First-principles data

crystal  space group  system  theory  remark  result  experiment
Li16Zn8Al16Se37S2  P1  -  r2SCAN+rVV10  -  calculated band gap 2.77 eV  -
Mg3SeS2  Immm  (130) facet  r2SCAN+rVV10  -  E_vac − E_VBM 5.67 eV  -
RhPt4Ga2  Ibam  -  DFT (r2SCAN)  -  calculated band gap 0.00 eV  -
La3Sn2  P4/mbm  -  DFT (r2SCAN)  -  magnetic moment per atom 0.17 Bohr magnetons per atom  -
Bi13O20  I23  -  hybrid DFT (HSE06)  -  volume 16.8 Å³/atom  volume = 16.32 Å³/atom (diffraction)
Ni2In2Ga  P-3m1  -  DFT (r2SCAN)  -  shear modulus 60 GPa; elastic modulus 154 GPa  -
Fe2PtAl2  I4/mmm  -  DFT (r2SCAN)  -  calculated density 9.14 g/cm^3; E_coh 4.99 eV atom⁻¹; DOS(EF) 0.489 per eV per atom  -
TeO2  P2_1/c  (11-1) facet  DFT (r2SCAN)  perhaps lowered by a distortion  surface formation energy 0.40 J/m²  -
RhAlGe  F-43m  (110) facet  DFT (r2SCAN)  -  surface formation energy 1.27 J/m²  -
LuHf2ZrN5  Cmcm  -  DFT (r2SCAN)  -  magnetic moment per atom 0.00 Bohr magnetons per atom  -
YCu2Al5  Immm  -  DFT (r2SCAN)  -  heat of formation -0.38 eV atom⁻¹  -
Rh3Bi2  C2/m  spin polarization neglected  r2SCAN+rVV10  -  volume 20.2 Å³/atom  -
In  P-3m1  -  r2SCAN+rVV10  -  magnetic moment per atom 0.00 Bohr magnetons per atom  -
Sc3PbB5  R-3m  -  DFT (r2SCAN)  -  magnetic moment per atom 0.00 Bohr magnetons per atom  -
Cu3Al  Pmmn  -  DFT (r2SCAN)  -  magnetic moment per atom 0.00 Bohr magnetons per atom  -
TiWFe4Al2  P4/mmm  (103) facet, spin polarization neglected  DFT (r2SCAN)  -  surface formation energy 3.70 J/m²  -
CaCu4Al  Cmmm  (010) facet  DFT (r2SCAN)  -  surface formation energy 1.28 J/m²  -
LiSc3O4  I4/mmm  (100) facet  DFT (r2SCAN)  -  E_vac − EF 2.54 eV  -
AgCuMgSiTe4  I-4  -  r2SCAN+rVV10  -  calculated density 5.25 g/cm^3; energy relative to the most stable decomposition products 28 meV atom⁻¹; E_coh 3.30 eV atom⁻¹  -
Be3Ga4AlSi3BN12  Pc  -  hybrid DFT (HSE06)  -  volume 9.2 Å³/atom  -
CaCeHfPN5  Fmmm  -  DFT (r2SCAN)  -  heat of formation -1.40 eV atom⁻¹  -
Ba3Sc2WO9  P-3m1  -  hybrid DFT (HSE06)  -  magnetic moment per atom 0.00 Bohr magnetons per atom  -
CuAl3PN5  P-421m  -  DD-r2SCANH with spin-orbit coupling  -  minimum direct energy gap less the fundamental gap with the dielectric-dependent hybrid DD-r²SCANH 0.46 eV  -
LiPt5Cu3  P-3m1  (0001) surface  DFT (PBEsol)  -  surface formation energy 1.12 J/m²  -